First-principles data

Crystal  Space group  experimental value  Theory  Volume [Å³ per atom]
MnP-type rhodium monoarsenide  -  volume = 15.09 Å³/atom (diffraction)  LDA  15.0
Ag₈V₇MoF₄₈  C2/m  -  r2SCAN  13.4
Y2TaSnC2  P63/mmc  -  r2SCAN  17.5
Zr₆As₅N₂H₂  R-3m  -  r2SCAN+D4  16.8
Nb₅Si₂S₄  I4/mcm  -  r2SCAN  21.8
MgZnMoO₅  C2/m  -  r2SCAN  14.0
Hf₉Pd₄Au  P4/mmm  -  r2SCAN  19.4
lead hexaaluminate (PbAl₁₂O₁₉)  P6₃/mmc  -  r2SCAN  9.2
Ca3TeSe2  P-3m1  -  r2SCAN+rVV10  27.7
CuMnSe₂  I-42d  -  r2SCAN  22.2
Zn₂₉SiTe₂₄S₆  P1  -  HSEsol  26.0
antimonselite (antimony(III) selenide)  -  volume = 27.09 Å³/atom (diffraction)  HSE06+D3  27.1
pyrochlore scandium pyrosilicate  Fd-3m  Sc2Si2O7 (C2/m): volume = 11.47 Å³/atom (diffraction)  HSE06  9.1
RbTlBi₂Se₄  R-3m  -  r2SCAN+rVV10  30.6
calcite-type gallium orthoborate  R-3c  volume = 8.53 Å³/atom (100 K, diffraction)  r2SCAN  8.6
Sc₂IF₅  Cmmm  -  r2SCAN  21.7
BiAsS₄  P2₁  -  r2SCAN+rVV10  25.8
LiTiW₃Si₈N₁₆  P6₃/mmc  -  r2SCAN  10.5
scandium(III) molybdate (Sc₂Mo₃O₁₂)  Ia-3d  -  r2SCAN  16.6
Mg₈Cd₁₅Zn₈PtO₃₂  C2/m  -  r2SCANh  11.2
MoReSi₃  I4mm  -  r2SCAN  13.2
Cu₄Hf₇S₁₆  R-3m  -  r2SCAN+rVV10  20.4
SrLa2Sb5Se4S8  P1  -  r2SCAN  26.6
Li₂CaRh₂Ga₂  R-3m  -  r2SCAN+rVV10  17.1